Computed values

Au2O3 in Fdd2, non-spin-polarized
functional: r2SCAN0
V/N: 13 A^3/atom
experiment: Au2O3 (Fdd2): volume 12.95 Å³/atom (diffraction)

Ca4Al2Si2O11 in R-3c
functional: r2SCAN+rVV10
K_0: 162 GPa

ZrGeTe3 in Pnma, (102) facet
functional: DFT (r2SCAN)
specific surface energy: 0.1 J m⁻²

SrSn(PO4)2 in C2/c
functional: an optimally tuned hybrid (PBE-based)
optimally tuned short-range exact-exchange fraction: 36.6 %
mean-square spread of the Wannier orbital chosen for optimal tuning: 0.90 Å²